First-principles data

With r2SCAN+rVV10, we obtain for Rb₂FeI₄ (P2₁/m, No. 11) a maximum local magnetic moment of 3.41 Bohr magnetons, a Js of 0.00 T and an E(lowest non-FM order) − E(FM) of -4 meV per magnetic atom.
Calculations on KCuAsO₄ (I4̄, No. 82) with HSE06 yield a maximum local magnetic moment of 0.77 Bohr magnetons, a Js of 0.11 T and an E(lowest non-FM order) − E(FM) of 1 meV per magnetic atom.
With r2SCAN+rVV10, we obtain for CdI2-type cobalt(II) bromide a maximum local magnetic moment of 2.58 Bohr magnetons, a Js of 0.00 T and an E(lowest non-FM order) − E(FM) of -5 meV per magnetic atom. In experiments on CoBr2 (P-3m1), the ordered moment is 2.8 μB (for Co, neutron diffraction).
With r²SCAN, we obtain for MgWMoO₇ (R3m, No. 160) a volume of 21.0 Å^3/atom.
Calculations on TlGa₃ (Pmmn, No. 59) with r²SCAN yield a volume of 22.3 Å^3/atom.
With r²SCAN, we obtain for LiUOsO₆ (P312, No. 149) a formation energy of -2.26 eV/atom.
Calculations on BiPd₄Te₇ (P3m1, No. 156) with optB86b-vdW yield a net magnetization of 0.00 μ_B/atom.
With r2SCAN+rVV10, we obtain for Sr₂SeI₂ (Pnma, No. 62) a formation energy of -2.08 eV/atom.
Calculations on GdPd₃S₄ (Pm3̄n, No. 223) with r²SCAN yield a volume of 18.7 Å^3/atom.
Calculations on MgTaRh2 (Fm-3m) with PBE yield a net magnetization of 0.00 μ_B/atom.
With r2SCAN+U, we obtain for gamma-MnO(OH) (P21/c) a theoretical smallest valence-to-conduction band separation at the same k-point of 1.77 eV.
With r²SCAN, we obtain for TiCoBe2 (I4/mmm) a net magnetization of 0.00 μ_B/atom.
Calculations on Y₄Rh₄Si₇ (Cmcm, No. 63) with r²SCAN yield a formation energy of -1.03 eV/atom.
With PBE, we obtain for K2MoO4 (C2/m) a formation energy of -2.14 eV/atom. In the lab, it shows a formation enthalpy of -1498.7 kJ/mol, or -2.219 eV/atom (298 K).
Calculations on TlI (F-43m) with r2SCAN+rVV10 yield a theoretical VBM–CBM gap of 2.77 eV. When TlI (Cmcm) is measured, the band gap is 2.79 eV.
With r2SCAN+U, we obtain for perovskite terbium chromite a formation energy of -3.25 eV/atom.